First-principles data

| Formula | Symmetry | System | Method | Calculated band gap Eg [eV] | observed |
|---|---|---|---|---|---|
| O9Sc4Sr3 | R3, no. 146 | - | DFT-HSE06 | 5.13 | - |
| Ba2YCu2Si2 | R-3m | - | r2SCAN+rVV10 | 0.00 | - |
| Sc2HfC3 | Immm | - | DFT-r2SCAN | 0.00 | - |
| BaSr(O2)2 | P21/m | - | DFT-HSE06 | 5.33 | - |
| BeCd2O3 | Cmc21, no. 36 | - | G0W0 with spin-orbit coupling | 2.39 | - |
| sulvanite-type Cu3TaSe4 | P-43m | - | DD-r2SCANH with spin-orbit coupling | 2.66 | band gap = 2.35 eV (sulvanite) |
| Cu2LiTaTe4 | P-42m, no. 111 | - | r2SCAN+rVV10 | 1.17 | - |
| F2HLiMg10O10 | R-3m, no. 166 | - | r2SCAN+rVV10 | 5.37 | - |
| Ag5Al5BeMgTe12 | C2, no. 5 | - | HSEsol | 2.23 | - |
| BeCsScSe3 | Cmcm, no. 63 | - | DFT-r2SCAN | 2.00 | - |
| Cu2Na4PSb | Amm2, no. 38 | - | DFT-r2SCAN | 0.79 | - |
| BiO36Ta11Y4 | P-1, no. 2 | - | r2SCANh | 3.42 | - |
| La2Pb4SnTe9 | C2/m, no. 12 | - | r2SCAN+rVV10 | 0.00 | - |
| Ba4Bi4Ti | P42/nmc, no. 137 | - | DFT-HSE06 | 0.99 | - |
| CsGa2O6Ru | Cmcm, no. 63 | - | DFT-HSE06 | 2.47 | - |
| FeIr5Sr2Th2 | C2/m, no. 12 | - | DFT-r2SCAN | 0.00 | - |
| K3TlNbO3F3 | Aem2 | - | r2SCAN+rVV10 | 2.16 | - |
| chalcopyrite MgSnAs2 | I-42d | - | G0W0 with spin-orbit coupling | 1.42 | - |
| Co8S13Se3 | Pm, no. 6 | - | DFT-r2SCAN | 0.00 | - |
| InKTe2 | P-4m2, no. 115 | - | DFT-HSE06 | 1.31 | - |
| Ga37Nb9Ti9Zn17 | Cmmm, no. 65 | no spin | DFT-r2SCAN | 0.00 | - |
| Ba3Cu2F3LiSSe2 | Pmmn, no. 59 | - | DFT-HSE06 | 3.00 | - |
| TlBa2AgTe3 | Cmce | - | r2SCAN+rVV10 | 1.16 | - |
| In32PdS31Sn8 | R3, no. 146 | - | HSEsol | 2.39 | - |
| orthorhombic As2Si | - | - | DFT-HSE06 | 1.74 | - |
| Mg10Cd4SnTe16 | Pma2 | - | r2SCAN+rVV10 | 1.40 | - |
| Cd2FN | I-42d, no. 122 | - | HSE06+D3 | 0.83 | Cd2FN (alloy, Fm-3m): optical gap = 2.48 eV (298 K, UV-vis diffuse reflectance) |
| NaCuO2 | C2/m | - | DFT-HSE06 | 2.45 | - |
| BaO3 | P-421m, no. 113 | - | DFT-HSE06 | 4.29 | - |
| AuO4ScZn2 | P-3m1, no. 164 | - | DFT-r2SCAN | 1.33 | - |
| CsSiTe2 | I-42m, no. 121 | - | DFT-HSE06 | 2.70 | - |
| HgGaS2Cl | Pnnm | - | DFT-HSE06 | 2.21 | - |